| Crystal | Space group | Case | measured | Method | Remark | Total magnetic moment per atom [μ_B/atom] |
|---|---|---|---|---|---|---|
| MnRuW₂ | Fm3̄m | - | - | LDA | - | 0.3 |
| MnPtRhZn | F4̄3m | - | - | r²SCAN-L | - | 1.1 |
| Al₂F₆MoNa | Fm3̄m | - | - | r2SCAN | - | 0.3 |
| Cd₃HgMn₂Te₆ | P3m1 | lattice fixed to that of Cd₃HgZn₂Te₆ | - | HSE06 | - | 0.8 |
| FeF4 | Cmmm | - | - | SCAN+rVV10 | not the ground state | 0.0 |
| FeB2O4 | C2/c | - | - | MS-B86bl | not the ground state | 0.6 |
| AlFe₂ | I4/mcm | - | - | r2SCAN | - | 1.6 |
| CoNiZn₂ | P4/mmm | - | - | HSE06 | - | 0.4 |
| FeNi2HgN | P4/mmm | - | - | LAK | - | 0.6 |
| AlInTiY | P4mm | lattice fixed to that of YScInAl | - | HSE06 | - | 0.3 |
| VS2 | P63/mmc | - | - | rVV10 | - | 0.2 |
| MgMn₃SeTe₃ | C2 | - | - | LDA | - | 0.0 |
| CoO₈S₂Sr | C2/m | - | - | HISS | - | 0.2 |
| LaN₂Ni₂Sr | P4̄m2 | - | - | LDA | - | 0.0 |
| TaCo2Ni | P4/mmm | - | - | PBEsol | - | 0.2 |
| Cl₆Li₂Re | R3̄ | - | - | r²SCAN+rVV10 | - | 0.3 |
| Mg₃Mn₃Se₄Te₂ | P3m1 | under biaxial strain of +1% in the (0001) plane | - | AM05+U | not the ground state | 1.2 |
| O₄VZr | Pc | - | - | optB88-vdW+U | - | 0.2 |
| B2 MnPd | - | shear strain of +5.4% between the [110] and [001] directions | - | HSE06 | not the ground state | 2.4 |
| Ca2Co3Zn | R-3m | - | - | WC | - | 0.6 |
| AuNiO₂ | R3̄m | - | - | AM05 | - | 0.2 |
| EuNi2Si2 | I4/mmm | - | - | PBEsol | - | 0.0 |
| TiFeCoSi | F-43m | on the lattice of CrFeCoSi | unstrained TiFeCoSi (F-43m): saturation moment per atom = 0.3108 μB (magnetometry) | vdW-DF-cx | - | 0.3 |
| FeInMn₂ | F4̄3m | - | - | PBEsol+SOC | not the ground state | 2.2 |
| FeAs2O | Pmc21 | - | - | r²SCAN+rVV10 | - | 0.0 |
| Ga₂In₂N₅Ti | R3m | lattice fixed to that of In₂Ga₂AlN₅ | - | TASK | - | 0.1 |
| CrMn₂Ni | Fm3̄m | - | - | r²SCAN+rVV10 | - | 3.0 |
| 1T-VSe2 | P-3m1 | +0.8% biaxial strain in the (0001) plane | - | r²SCAN+D3(BJ) | - | 0.4 |
| gamma′-Fe₃NPd | - | - | - | r2SCAN | - | 1.8 |
| F₆MnMo | R3̄ | - | - | PBEsol | - | 0.9 |
| Ba₂HfMnO₆ | Fm3̄m | - | - | PBEsol+U | not the ground state | 0.3 |
| MnAu2Ga | Fm-3m | +2.4% uniaxial strain along [110], other dimensions held | - | r2SCAN | - | 1.0 |